Simulation summary

[DFT (LDA)] Ru-Pt-Rh compound Ru₃PtRh₂ in P3m1, -1% (0001) biaxial strain: mean atomic volume = 13.3 Å^3/atom
[DFT-PBEsol] Ba-Hg compound BaHg₃ in Pm3̄m (remark: without LO-TO splitting): ω_max(Γ) = 91 cm-1
[MACE-MPA-0 (machine-learned potential)] palladium platinum nickel oxide (PdPtNi₂O₄) in C2/m, -1.2% (100) biaxial strain: ΔE vs. the undeformed cell = 2.200 meV/atom, mean in-plane normal stress in the tension-positive convention = -2.735 GPa
[PW91] manganese selenide (MnSe) in P6₃/mmc (remark: not the ground state): total magnetic moment per atom = 2.05 μ_B/atom
[DFT (LDA)] ordered HfRuAs₀.₅P₀.₅ in P6̄: D(E) averaged from about 0.4 eV below to about 0.4 eV above EF = 0.480 states/eV per atom
[rVV10] RbPbI₂Br in P4/mmm, at a pressure of 1 GPa: electron effective mass = 0.16 m_e
[DFT-PBEsol] α-GeTe in R3m, +1.5% biaxial (0001) strain at constant perpendicular cell length: hole eff. mass (directional harmonic avg.) = 0.168 m_e, ΔE vs. the undeformed cell = 4.241 meV/atom, mean in-plane normal stress in the tension-positive convention = 1.759 GPa; vs measured: GeTe (R3m): hole mass 0.3 m_e (2e+20 carriers per cm³, density-of-states)
[DFT-PBEsol] half-Heusler TmNiSb: length of lattice vector a = 6.260 Å, density = 9.460 g/cm³, mean distance to the closest neighbouring atom = 2.711 Å; vs measured: a = 6.241 Å (half-Heusler (MgAgAs-type))
[DFT-PBE] GeSi2C2Sn in P3m1, +0.8% uniaxial strain along [11-20]: D(E) averaged from about 0.4 eV below to about 0.4 eV above EF = 0.120 states/eV per atom
[SevenNet-l3i5 (machine-learned potential)] InAlPSb in Pmm2, on the lattice of InGaPSb: min. optical phonon freq. at Γ (imag. as negative) = 77.02 cm-1
[PET-OMat-S (machine-learned potential)] T2-MgAl₂C₂ in P3̄m1, -0.8% (112̄0) biaxial strain: mean atomic volume = 11.4 Å^3/atom; vs measured: unstrained MgAl2C2 (P-3m1): volume 11.49 Å³/atom (298 K, diffraction)
[DFT-HSE06] TiHfO4 in Cmmm, on the lattice of GeHfO4: calculated bandgap energy = 3.69 eV; vs measured: TiHfO4 (orthorhombic, Pbcn): optical gap 3.42 eV (film, annealed, indirect allowed transition, XPS Hf:Ti 0.38:0.62, optical absorption)
[DFT-PBEsol] calcite-type ScBO₃ in R3̄c, same cell size and shape as InBO₃: min. optical phonon freq. at Γ (imag. as negative) = 191.0 cm-1
[DFT (LDA)] GaBNP in P3m1: D(E) averaged from about 0.2 eV below to about 0.2 eV above EF = 0.148 states/eV per atom
[DFT-HSE06] ordered Sn₀.₅Ge₀.₅Te in Cm: calculated bandgap energy = 0.22 eV
[DFT-r2SCAN] sodium copper oxide (NaCuO) in I4/mmm: calculated smallest direct gap = 1.742 eV
[SevenNet-l3i5 (machine-learned potential)] ordered Ge₀.₇₅Sn₀.₂₅ in P3̄m1, +0.8% (0001) biaxial strain: mean atomic volume = 26.9 Å^3/atom
[PBE+U] Gd4Ir3Ge8 in Pmm2: enthalpy of formation = -0.68 eV atom⁻¹
[PW91] L12 Fe₃Ga, FM: D(E) averaged from about 0.4 eV below to about 0.4 eV above EF = 0.687 states/eV per atom, spin polarisation of the electronic states near the Fermi level = -23.34 %, highest spin moment of any atom = 2.302 Bohr magnetons; vs measured: Fe3Ga (Fm-3m): ordered moment 2.18 μB (for Fe, 298 K, site D)
[DFT-PBE] fluorite MgF₂, uniaxial [110] strain of -3%, laterally clamped (remark: without LO-TO splitting): ω_max(Γ) = 412 cm-1; vs measured: unstrained MgF2 (rutile, P42/mnm): highest zone-centre phonon 511.2 cm⁻¹ (single crystal, 300 K, Raman spectroscopy)
[AM05] Mn5FeSn2 in Amm2, at 15 GPa: highest spin moment of any atom = 1.605 Bohr magnetons
[DFT-PBEsol] Ga3AlP3As in Cm, +3% uniaxial strain along [010]: hole eff. mass (directional harmonic avg.) = 0.190 m_e, ΔE vs. the undeformed cell = 6.877 meV/atom, uniaxial tensile stress (negative in compression) = 3.592 GPa
[rev-vdW-DF2] CdGe₂I₆ in P3̄m1, +2% (0001) biaxial strain (remark: doubtful): hole eff. mass (directional harmonic avg.) = 1.281 m_e
[rev-vdW-DF2] Pb3GeSn2 in P3m1: mean atomic volume = 37.2 Å^3/atom
[DFT-PBE] SiC₄ in R3m, -2% (0001) biaxial strain: length of lattice vector a = 2.721 Å, lattice parameter c = 34.31 Å, density = 3.447 g/cm³, mean distance to the closest neighbouring atom = 1.611 Å, shortest C–X distance (X in the first shell) = 1.533 Å, longest C–X distance (X = first-shell neighbor) = 1.846 Å
[RPBE] wurtzite BP in P63mc: electron effective mass = 0.35 m_e; vs measured: BP (zincblende, F-43m): electron mass 0.67 m_e (300 K)
[DFT-PBE] GeBiInSe₄, two-dimensional structure: mean distance to the closest neighbouring atom = 2.742 Å, distance between the outermost atomic planes = 10.14 Å, length of lattice vector a = 4.057 Å, b-axis length = 7.118 Å, average distance from the In site to its 3 nearest neighbors = 2.756 Å
[DFT-PBEsol] Au₆BSi₂ in P6̄2m: D(E) averaged from about 0.2 eV below to about 0.2 eV above EF = 0.283 states/eV per atom
[DFT-r2SCAN] ordered Mg₀.₂₅Cd₀.₂₅Zn₀.₅O in Pmm2, -1% (100) biaxial strain: electron effective mass = 0.22 m_e
[r2SCAN+rVV10] manganese hafnium silicide (MnHfSi) in P6₃/mmc, same cell size and shape as BeHfSi: D(E) averaged from about 0.2 eV below to about 0.2 eV above EF = 0.696 states/eV per atom, spin polarisation of the electronic states near the Fermi level = -2.06 %, highest spin moment of any atom = 1.763 Bohr magnetons
[DFT-PBEsol] silver manganese arsenide (Ag₇MnAs₄) in P4̄2m: total magnetic moment per atom = 0.25 μ_B/atom
[RPBE] TiWSi in P-62m: mean atomic volume = 15.5 Å^3/atom